Within PET-MAD-S 1.6 (machine-learned potential), Ba2TlSbO6 (Fm-3m, no. 225) (-1.5% biaxial strain in the (001) plane) is found to have an E_strain of 5.400 meV per atom and an avg. in-plane stress (+ = tension) of -3.991 GPa.

Within HSE06, CeNF (R-3m, no. 166) (+1.8% shear strain between [1-100] and [0001]) (remark: doubtful) is found to have a conduction-band effective mass of 4.65 m0.

Within r2SCAN, ordered Ba0.25Ca0.75MgSbH (I4mm, no. 107) is found to have a calculated band gap of 0.72 eV.

Within HSE06, UCuAs2 (P4/nmm, no. 129) is found to have a calculated band gap of 0.00 eV.

C16H10ZnN4O2 (P-1, no. 2) (at 3 GPa) was studied in DD-RSH-CAM, where its calculated band gap equals 4.26 eV.

Within LDA, MnNb2S4Se2 (P3m1, no. 156) (spins ferromagnetic) is found to have a net magnetization of 0.23 μB per atom.

ordered Ag2Al0.5Ga0.5BS4 (C2, no. 5) was studied in AM05, where its calculated lowest direct band-gap energy E_dir equals 2.127 eV.

Li3MgPt4Zn4 (Cm, no. 8) was studied in PET-OMat-S (machine-learned potential), where its cell volume per atom equals 14.4 Å3/atom.

Within DSH, ordered In0.5Al0.5P (P3m1, no. 156) is found to have a calculated band gap of 2.31 eV. In the lab, In0.5Al0.5P (zincblende random alloy, F-43m) shows a smallest direct gap of 2.6 eV (film, low-temperature optical absorption).

C5H8O3S2 (P2_1/c, no. 14) was studied in HSE06+D3, where its cell volume per atom equals 11.1 Å3/atom. As measured, it has a volume of 11.37 Å³/atom (150 K, diffraction).

Within r²SCAN+rVV10, CdClI (C2/m, no. 12) is found to have a directionally averaged hole effective mass (harmonic mean) of 0.864 m0.

Hf4N3 (R-3m) (+3% biaxial strain in the (0001) plane) was studied in PBEsol, where its cell volume per atom equals 13.5 Å3/atom.